Simulation summary

Formula	System	Theory	Volume [Å³ per atom]	expt.
2H-SiC	at 10 GPa	DFT (PBEsol)	9.9	SiC (P63mc) at ambient pressure: volume = 10.34 Å³/atom (diffraction)